DFT results

Q: What does AM05 give for Co2Pd3Fe (Pmm2) (-1% uniaxial strain along [001])?
A: The density of states within about 0.2 eV of the Fermi level is 1.004 states/eV per atom, the spin polarisation near the Fermi level is -72.80 % and the largest spin moment on one atom is 2.930 μB.

Q: What does TM give for chalcopyrite AgInTe2?
A: The formation energy is -0.17 eV per atom.
As measured, it has a formation enthalpy of -123 kJ/mol.

Q: What does PBEsol+D3(BJ)+U give for a sheet of Na2BrI (remark: doubtful)?
A: The ionization energy is 6.25 eV.

Task: estimate the PET-MAD-S 1.6+D3(BJ) (machine-learned potential) result for Ag2MgSiSeTe3 (Cm, #8).
Answer: shear modulus (Hill average) 14.24 GPa, Young's modulus (Hill average) 38.80 GPa, Poisson's ratio (Hill average) 0.362, longitudinal speed of sound in a polycrystal 3.553 km/s, transverse speed of sound in a polycrystal 1.651 km/s and elastic Debye temperature 180.2 K

Task: estimate the PET-OMat-S (machine-learned potential) result for Zr5Al4 (P63/mcm, #193).
Answer: volume 20.0 Å³ per atom

Q: What does HSE06+D3 give for ZnIn2Se4 (R3m, #160) (biaxial ε∥ = +2%, (0001) plane)?
A: The volume is 26.9 Å³ per atom.
Experimentally, unstrained ZnIn2Se4 (I-4) has a volume of 26.60 Å³/atom (diffraction).

Q: What does HSE06 give for Zr3Se (Cmcm, #63) (uniaxial strain ∥ [010]: +4.5%, transverse dimensions constant)?
A: The density of states within about 0.2 eV of the Fermi level is 0.508 states/eV per atom, the energy relative to the unstrained cell is 25.57 meV/atom and the uniaxial stress, positive in tension is 8.311 GPa.

Task: estimate the r2SCAN result for SrRu2Pb2 (I4/mmm, #139).
Answer: density 9.577 g/cm³, mean distance to the nearest neighbour 2.848 Å, lattice constant a 4.655 Å, lattice constant c 11.27 Å and mean distance from the Pb site to its 4 nearest neighbours 2.651 Å

Q: What does r2SCAN give for MgTe (P42/mnm, #136) (under uniaxial strain of +0.5% in the [100] direction)?
A: The calculated smallest direct gap is 3.083 eV.
Experimentally, unstrained MgTe (F-43m) has a band gap of 3.5 eV (quoted in the Experimental column of Table 1).

Q: What does r2SCAN give for MnRh5 (Cmmm, #65)?
A: The density is 11.42 g/cm³, the mean distance to the nearest neighbour is 2.685 Å, the lattice constant a is 3.801 Å, the lattice constant b is 11.46 Å, the lattice constant c is 3.800 Å and the mean distance from the Mn site to its 12 nearest neighbours is 2.695 Å.

Task: estimate the HSE06 result for WTa5Ag2 (P-4m2).
Answer: lowest optical phonon at the zone centre (negative if imaginary) -44.49 cm⁻¹

Q: What does HSE06+D3 give for C6H7N3OS (P21/c, #14) (at a pressure of 2 GPa)?
A: The calculated band gap is 3.23 eV.

Task: estimate the HISS result for PuIn2 (P6/mmm, #191) (remark: not the ground state).
Answer: density of states within about 0.2 eV of the Fermi level 0.434 states/eV per atom, spin polarisation near the Fermi level 0.19 % and largest spin moment on one atom 5.118 μB

Q: What does r2SCAN give for ScGe3O6H3 (R3m, #160) (at a pressure of 3 GPa)?
A: The hole mass (harmonic mean over directions) is 3.263 m_e.

Q: What does mTASK give for Gd3In5O12 (Ia-3d, #230)?
A: The magnetic moment is 1.05 μB per atom.

Task: estimate the PBEsol result for LaCoAl4 (Cmcm, #63).
Answer: formation energy -0.50 eV per atom